[AMSET without the carriers' screening of phonons (r2SCAN's bands fitted to HSE06's, with spin-orbit coupling)] orthorhombic magnesium cadmium selenide MgCd2Se3 (Imm2): relative contribution of polar optical phonons to hole scattering in the pure crystal at 600 K = 95 %, AMSET peak σS² along the most favorable axis divided by σS² along the least favorable axis at equal p-type doping and 600 K = 1.6, (S²σ)_max for hole doping along the highest-PF axis (AMSET, T = 600 K) = 10.6 μW/(cm K²), AMSET electrical conductivity at 600 K for a hole concentration of 10¹⁹ cm⁻³ = 10 S/cm, hole drift mobility μ computed using AMSET at a carrier density of 10¹⁹ cm⁻³ and 600 K = 6 cm2/V·s
[r2SCAN's bands with HSE06's correction to the gap (with spin-orbit coupling)] hexagonal Ba3Sb2P (P-62m), temperature: 600, carriers: electrons, doping: 19: calculated fundamental gap including spin–orbit effects = 0.69 eV
[DFT (r2SCAN)] Pd2Si (I4/mmm): atomic volume = 15.3 Å³ per atom; vs lab value: Pd2Si (P-62m): volume = 13.94 Å³/atom (diffraction)
[DFT (r2SCAN)] melilite-type La2Be2GeO7: heat of formation = -3.10 eV per atom
[r2SCAN+rVV10] monoclinic Sr3Si2As4 (C2/c): atomic volume = 26.7 Å³ per atom; vs lab value: volume = 26.78 Å³/atom (diffraction)
[DFT (r2SCAN)] rhombohedral indium vanadium oxide In3VO6 (R-3): heat of formation = -2.01 eV per atom
[DFT (r2SCAN)] V3B4 (Immm): λ_ep⟨(ħω)²⟩ in r²SCAN, including any correction for spin–orbit coupling = 724 meV², logarithmic average phonon frequency ω_log = 43.1 meV
[strained cells' stresses (r2SCAN)] orthorhombic silver zinc gallium selenide AgZnGaSe3 (C2221), temperature: 900, bands: hse06, carriers: electrons, doping: 19: input longitudinal modulus for the AMSET calculation = 90 GPa
[DFT (r2SCAN)] monoclinic Sc2GeO5 (C2/c): high-frequency dielectric constant ε_∞ = 3.67, frequency of the lowest Γ-point optical mode = 99 cm-1, ω_max(Γ) with LO–TO splitting = 871 cm-1
[hybrid DFT (HSE06)] CdGa4Sb4Se (Cm): calculated bandgap energy = 0.77 eV
[r2SCAN+rVV10] MgCdZn2Te4 (I-4), temperature: 300: max. principal κ_L (300 K, BTE, r2SCAN) = 6.85 W m⁻¹ K⁻¹, r2SCAN-BTE orientationally averaged lattice thermal conductivity at room temperature in the isotopically pure limit = 6.90 W m⁻¹ K⁻¹, 4-phonon to total scattering rate ratio for heat-carrying modes (phonon BTE, r2SCAN, 300 K) = 19.6 %, Λ_50 at room temperature (phonon BTE, r2SCAN) = 229.1 nm, lattice contribution to the thermal conductivity along a at room temperature (Boltzmann transport, r2SCAN functional) = 6.85 W m⁻¹ K⁻¹, BTE-calculated b-direction phonon thermal conductivity κ_ph at room temperature in r2SCAN = 6.85 W m⁻¹ K⁻¹
[DFT (r2SCAN)] orthorhombic Cu2GeSe2S (Imm2): D_calc = 5.27 g/cm^3, decomposition energy ΔE_d (compound minus competing phases) = 33 meV atom⁻¹, cohesion energy = 3.59 eV per atom, density of states at the Fermi level = 0.15 per eV per atom
[DFT (r2SCAN)] triclinic Cu2ZnSnTe3Se (P1), temperature: 300: lattice thermal conductivity along the c axis at room temperature (BTE, r2SCAN) = 7.50 W m⁻¹ K⁻¹
[phonons alone in PBEsol, with the spins held in order, at 300 K] hexagonal yttrium iron cobalt boride YFeCo3B (P6/mmm): phonon-limited electron MFP at room temperature = 2.2 nm, electron-phonon resistivity ρ_e-ph at room temperature = 143.37 μΩ·cm
[DFT (r2SCAN)] monoclinic Pu-Fe-Al compound PuFeAl (C2/m): calculated bandgap energy = 0.00 eV
[r2SCAN, for the best-conducting or the mean polarisation] orthorhombic tantalum manganese boride TaMn2B4 (Immm) (remark: above a zero of ε1 at 0.94 eV that is too damped to count): energy of the lowest-lying plasmon mode for the most conducting or the mean polarization = 23.91 eV
[r2SCAN+rVV10] α-gallium germanium telluride (remark: without LO-TO splitting): highest optical phonon frequency at Γ = 297 cm-1; vs lab value: highest zone-centre phonon = 296 cm⁻¹ (alpha, trigonal layered, 300 K, Raman scattering)
[Meep, on r2SCAN] Y3RuAl3Si2 (P-62m): wire-grid extinction ratio (ER) at λ = 365 nm = 37.9 dB, wire-grid transmission for the passed polarisation at 365 nm = 64 %
[Boltzmann equation in r2SCAN+rVV10, with S's mass set to 127.6] monoclinic Cu2SiS3 (Cc), temperature: 300, mass of: S, mass: 127.6: average lattice thermal conductivity at room temperature (BTE, r2SCAN) with the atomic mass of one element changed = 4.91 W m⁻¹ K⁻¹, phonon thermal conductivity κ_ph in the highest-κ direction at room temperature, from the Boltzmann equation with r2SCAN and a modified mass for one element = 5.42 W m⁻¹ K⁻¹, smallest principal component of the lattice thermal conductivity tensor at room temperature from the Boltzmann transport equation with r²SCAN and a modified mass for one element = 4.55 W m⁻¹ K⁻¹, κ_lat anisotropy ratio (max/min) at room temperature from the r2SCAN phonon BTE with mass substitution on a single element = 1.19, isotopically pure average lattice thermal conductivity at room temperature (r2SCAN, BTE, one element's mass changed) = 4.95 W m⁻¹ K⁻¹, mean relative phonon linewidth at room temperature (BTE, r2SCAN, one element's mass changed) = 2.17 %
[DFT (r2SCAN)] triclinic BaBS3 (P1): D_calc = 3.15 g/cm^3, decomposition energy ΔE_d (compound minus competing phases) = 43 meV atom⁻¹, cohesion energy = 4.70 eV per atom
[DFT (r2SCAN)] Zr3Co2In3 (P-62m): atomic volume = 19.1 Å³ per atom
[full matrix elements in PBEsol, on HSE06's bands] tetragonal ordered Mg0.5Zn0.5Se (P-4m2), carriers: electrons: μ_n computed using full matrix elements = 450 cm2/V·s
[DFT (r2SCAN)] tetragonal strontium silver oxide SrAg2O2 (I41/amd): atomic volume = 16.7 Å³ per atom
[r2SCAN+rVV10] tetragonal titanium oxide Ti4O5 (I4/m): net spin moment = 0.00 μ_B/atom
[HSEsol] tetragonal ordered Mg0.5Hg0.5Se (I-42d): calculated minimum direct band gap = 1.62 eV, calculated fundamental gap including spin–orbit effects = 1.50 eV, D_calc = 5.88 g/cm^3, decomposition energy ΔE_d (compound minus competing phases) = 23 meV atom⁻¹
[Boltzmann equation in the hybrid HSE06] GaV3O9 (C2/c): mean phonon Γ/ω (HSE06, 300 K) = 8.1 %
[AMSET without the carriers' screening of phonons (r2SCAN's bands fitted to HSE06's, with spin-orbit coupling)] monoclinic Pb2Bi2O2S3 (C2/m): polar optical phonon (POP) fraction of intrinsic electron scattering at 900 K = 93 %, n-type power factor anisotropy at 900 K (AMSET, best-axis peak over worst-axis value at the same doping) = 5.0, peak n-type thermoelectric power factor S²σ at 900 K along the most favorable axis, from AMSET = 20.8 μW/(cm K²), n-type electrical conductivity from AMSET at a carrier density of 10¹⁹ cm⁻³ and T = 900 K = 18 S/cm, AMSET carrier mobility at an n-type doping level of 10¹⁹ cm⁻³ and T = 900 K = 11 cm2/V·s
[DFT (r2SCAN)] monoclinic Cu2CdGeSe2S2 (C2): G = 27 GPa, modulus of elasticity = 72 GPa
[DFT (r2SCAN)] Y2FeCrO6 (P21/c): bulk elastic modulus = 200 GPa
[DFT (r2SCAN)] monoclinic thulium scandium sulfide Tm2Sc3S6 (C2/m): atomic volume = 20.1 Å³ per atom
[DFT (r2SCAN)] hexagonal titanium nickel silicide Ti2Ni3Si (P63/mmc): largest site-resolved magnetic moment = 0.57 μ_B, saturation magnetization = 0.26 T, magnitude of the spin polarisation of the Fermi-level density of states = 42 %, energy of the lowest non-ferromagnetic order relative to the ferromagnetic state = 5 meV per magnetic atom
[hybrid DFT (HSE06)] rhombohedral strontium bismuth oxide SrBiO3 (R3): calculated minimum direct band gap = 2.98 eV